PBEsol run on cubic Cs3AlF6 (Fm-3m) finished: lattice parameter a = 9.219 Å, ρ_calc = 4.575 g/cm³, average distance from each atom to its closest neighbor = 2.216 Å, shortest Cs nearest-neighbour distance = 2.783 Å, d_max from Cs to its first coordination shell = 3.294 Å; vs observed: a = 9.323 Å (diffraction)
r2SCAN run on Li2MnN2 (P-3m1), +1.5% uniaxial strain along [1-100], other dimensions held (remark: without LO-TO splitting) finished: highest Γ-point phonon frequency = 677 1/cm
PBEsol run on MoCo2B4 (#71) finished: volume per atom = 8.1 Å³ per atom; vs observed: volume 8.34 Å³/atom (diffraction)
rSCAN run on CdHf5 (P-62m) finished: electronic density of states near the Fermi level (within about 0.2 eV) = 0.681 states/eV per atom